Simulation summary

cadmium cyanamide in R-3m / DFT-PBE / ρ<sub>calc</sub> 4.63 g/cm³ / energy above the convex hull of competing phases 113 meV atom⁻¹ / cohesive energy 4.68 eV/atom
arsenic triselenide in C2/m / r2SCAN+rVV10 / magnetic moment 0.0 Bohr magnetons per atom
SnZrPb<sub>2</sub>O<sub>6</sub> in R3m / r2SCANh / atomic volume 14 A^3/atom
quaternary Heusler AlCoFeV / DFT-r2SCAN / magnetic moment 0.0 Bohr magnetons per atom
BaB<sub>2</sub>O<sub>3</sub>F<sub>2</sub> in P6<sub>3</sub>cm / DFT-HSE06 / computed E<sub>g</sub>^dir 8.79 eV
Ca(HSO<sub>4</sub>)<sub>2</sub>·2H<sub>2</sub>O in P-1 / r2SCAN+rVV10 / magnetic moment 0.0 Bohr magnetons per atom
AgCuFe2Te4 in I222, No. 23 / DFT-r2SCAN / magnetic moment 0.0 Bohr magnetons per atom
VIrO<sub>4</sub> in Pnc2 / r2SCAN+rVV10 / enthalpy of formation -1.8 eV/atom
copper thiophosphate in I-42m / r2SCAN+rVV10 / computed energy gap 1.2 eV
Fe<sub>2</sub>NaAs<sub>2</sub> in Pm / DFT-r2SCAN / enthalpy of formation -0.3 eV/atom
BIBO (bismuth triborate) / DFT-r2SCAN / compression modulus 52 GPa [experiment: bulk modulus = 38 GPa (high-pressure powder XRD)]
AlLiSiTe<sub>4</sub> in I-4 / HSEsol / computed energy gap 2.1 eV
strontium pyroborate in P-1 / DFT-r2SCAN / ρ<sub>calc</sub> 3.64 g/cm³ / energy above the convex hull of competing phases 12 meV atom⁻¹ / cohesive energy 6.37 eV/atom
Li2LuYF8 in I-4 / DFT-HSE06 / computed E<sub>g</sub>^dir 10.17 eV / ρ<sub>calc</sub> 5.04 g/cm³ / energy above the convex hull of competing phases 0 meV atom⁻¹
WZrCs<sub>2</sub>N<sub>4</sub> in I-4 / DFT-r2SCAN / magnetic moment 0.0 Bohr magnetons per atom
Pd<sub>2</sub>CsBr<sub>5</sub> in C2/c / r2SCAN+rVV10 / magnetic moment 0.0 Bohr magnetons per atom